Compound & Symmetry & System & Method & Result & experiment \\
\hline
Pb3SnSe3Te & Amm2 & -2% biaxial strain in the (001) plane & PET-MAD-S 1.6 (machine-learned potential) & volume 29.8 Å³/atom & - \\
MnCr2TiO8 & Cm, No. 8 & - & r²SCAN & net moment 0.58 μB/atom & - \\
HgAgF3 & Pm-3m, No. 221 & - & r²SCAN & density of states within about 0.2 eV of the Fermi level 0.126 states/eV per atom & - \\
Ti3MoCu3 & R3m & - & r²SCAN & volume 14.7 Å³/atom & - \\
1T-NbSe2 & - & - & N12-SX & computed band gap 0.00 eV & NbSe2 (2H, P63/mmc): band gap = 0 eV (a metal, no gap) \\
C18H10I2N2O4 & P21/c & - & HSE06+D3(BJ) & volume 11.2 Å³/atom & volume = 12.44 Å³/atom (293 K, diffraction) \\
Sn4SSe2Te & P4/mmm, No. 123 & - & LDA & elastic constant C44 16.48 GPa; Poisson's ratio (Hill average) 0.274; longitudinal speed of sound in a polycrystal 4.046 km/s; transverse speed of sound in a polycrystal 2.258 km/s; elastic Debye temperature 250.0 K & - \\
RhW & Amm2, No. 38 & - & r²SCAN & density of states within about 0.4 eV of the Fermi level 0.696 states/eV per atom; highest zone-centre vibration of the computed cell 232.8 cm⁻¹ & - \\